Computed values

* In4Ga2P3Sb3 in Pmm2, Cd substituting for In (site 2 of 4), 25% Cd: GGA-PBEsol lattice parameter a 4.094 Å, cell parameter along the b axis 4.231 Å, cell length c 18.96 Å, average bond length at the dopant site (4 nearest neighbors) 2.776 Å, ΔV_atom/V_atom -1.630 %
* YSc2InN4 in P2/m, neutral In vacancy, 32-atom cell: LDA (remark: doubtful) net spin magnetic moment per cell 0.001 μB, maximum atom-resolved spin moment 0.000 μB
* orthorhombic FeB4: GGA-PBE volume 7.2 Å^3/atom [expt.: volume = 7.28 Å³/atom (diffraction)]
* CeMn2Ge2 in I4/mmm, neutral Ge vacancy, supercell of 25 atoms: GGA-PBEsol electronic density of states near the Fermi level (within about 0.4 eV) 1.745 states/eV per atom, degree of spin polarisation around EF -26.55 %, net spin magnetic moment per cell 20.52 μB, maximum atom-resolved spin moment 2.397 μB
* Pb2STe (11-20) in R-3m, film thickness 6.7 Å: r²SCAN surface energy σ 0.53 J/m^2
* Sc5N4P in R-3m: GGA-PBE electronic density of states near the Fermi level (within about 0.4 eV) 0.168 states/eV per atom
* SnGe3Se4 in P2_1/m, two-dimensional structure, 1L: rev-vdW-DF2 (remark: doubtful) EA 3.49 eV
* GdB12 (0 0 1) in Fm-3m, film thickness 11.2 Å: GGA-PBEsol WF 5.25 eV
* Ba2SrSnHf4O12 in I4/mmm: MACE-MPA-0 (machine-learned potential) volume 14.5 Å^3/atom
* Hf3CN2 (10-10) in P6_322, film thickness 4.7 Å: GGA-PBEsol WF 3.85 eV
* TaInS2 in P-6m2: GGA-PBEsol lattice parameter a 3.276 Å, cell length c 8.721 Å, theoretical density 7.374 g/cm³, average nearest-neighbor distance 2.538 Å, shortest nearest-neighbor distance 2.449 Å
* 6H-CdI2 in P-3m1, two-dimensional structure, 1L: LDA ionization energy 6.30 eV
* HfTi3 in P4/mmm: GGA-PBEsol (remark: doubtful: it includes the strain energy of another functional's geometry) heat of formation 0.09 eV per atom
* LiAg3Cl4 (1 0 0) in C2/m, film thickness 19.1 Å: GGA-PBEsol computed lowest direct bandgap 1.448 eV
* TiO2-II in Pbcn, Cl substituting for O, 1 in 16: r²SCAN (remark: doubtful) substitution energy 3.97 eV
* MgGeN2 (10-10) in R-3m, film thickness 5.1 Å: GGA-PBE WF 3.53 eV